Within DFT-r2SCAN, monoclinic BaSr₄N₂Se₂ (C2/m, no. 12) is found to have a V/N of 27 A^3/atom.

Within PET-OMat-S (machine-learned potential), rhombohedral SrMg₂Zn₂Ga₂ (R3̄m, no. 166) is found to have a wavenumber of the lowest-lying optical phonon at the Brillouin zone centre (negative if imaginary) of 62.57 cm⁻¹.

Within r2SCANh, tetragonal InP (P4₂/mnm, no. 136) is found to have a V/N of 27 A^3/atom. In the lab, InP (F-43m) shows a volume of 25.27 Å³/atom (diffraction).

triclinic PdPtS₄Cl₄ (P1̄, no. 2) was studied in PET-OMAD-S+D3(BJ) (machine-learned potential), where its K0 equals 41 GPa.

Within MS-B86bl, cubic VNi (Pm3̄m, no. 221) (remark: doubtful) is found to have an E_form of -0.1 eV/atom.

MgCdZn2O4 (I-42m) was studied in r2SCAN+D3(BJ) (remark: doubtful: it includes the strain energy of another functional's geometry), where its E_form equals -1.8 eV/atom.

trigonal HfAs₂O₆F₂ (P3̄m1, no. 164) was studied in rVV10, where its V/N equals 15 A^3/atom.

Within DFT-r2SCAN, rhombohedral ordered CaHg₀.₅Zn₀.₅Te₂ (R3m, no. 160) is found to have a directionally averaged hole effective mass (harmonic mean) of 0.249 mₑ.